DFT results

* Ga2AlSbAs2 in Cm: DFT (r2SCAN) volume per atom 24.8 Å³/atom
* LuNbSe4 in C2/c: PET-OMat-S (machine-learned potential) volume per atom 24.4 Å³/atom
* ScCuS2 in I-42d, tetragonal, constrained to the CuInS2 lattice: DFT (PBEsol) (remark: without LO-TO splitting) ω_max(Γ) 348 cm-1
* Zn3Zr2Hf in P4/mmm, tetragonal: hybrid DFT (HSE06) incompressibility 113 GPa
* AlGaInN3 in P3m1, trigonal, biaxially strained by -1% in the (11-20) plane: DFT (r2SCAN) volume per atom 12.3 Å³/atom
* Sn8Pt3Ir in Pm-3m, cubic: hybrid DFT (HSE06) max. Γ phonon freq. (computed cell) 191.3 cm-1
* I3F in Cmc2_1, orthorhombic: r2SCAN+D3(BJ) effective mass of electrons 0.42 m_e
* LiAs3O8 in C2/m: AM05 formation energy -1.14 eV per atom
* Au3In in Pmmn, at 9 GPa: r2SCAN+SOC volume per atom 17.2 Å³/atom [measured: Au3In (Pmmn) at ambient pressure: volume = 17.98 Å³/atom (diffraction)]
* PdNiF6 in R-3, +2.25% shear strain between [0001] and [11-20]: LDA+U+SOC total magnetic moment per atom 0.25 μ_B/atom [measured: unstrained PdNiF6 (LiSbF6 type, R-3): saturation moment per atom = 0.177 μB (4.2 K, magnetization vs 1/H)]
* ZnCdK2F6 in Fm-3m, cubic: GW (G0W0 from PBE) calculated bandgap energy 6.50 eV
* Au2Cs4PAs in Amm2, orthorhombic: DFT (r2SCAN) formation energy -0.61 eV per atom